Calculated properties

Calculations on MgCd2SnO4 [P3m1] (on the lattice of MgCd2ZnO4) with hybrid DFT (HSE06) yield a calculated band gap of 0.00 eV. With DFT-PBE, we obtain for Cd1 O2 Zn1 [Cm] (-0.75% biaxial strain in the (001) plane) a lattice constant a of 12.55 Å, a lattice constant b of 3.418 Å, a lattice constant c of 8.355 Å, a density of 6.011 g/cm³, a mean distance to the nearest neighbour of 2.067 Å and a shortest distance from O to its first shell of neighbours of 2.003 Å. Calculations on C2 Si1 W1 [P63mc] (+3% uniaxial strain along [11-20], other dimensions held) with DFT-PBE yield a mean distance to the nearest neighbour of 1.955 Å, a shortest distance from W to its first shell of neighbours of 2.048 Å and a longest distance from W to its first shell of neighbours of 2.144 Å. With vdW-DF2, we obtain for Ba2 Bi1 O6 Ta1 [R-3] (-3% biaxial strain in the (0001) plane) a calculated band gap of 2.70 eV. In experiments on Ba2 Bi1 O6 Ta1 (R-3), the band gap is 3.2 eV (film, 40 nm, optical absorption).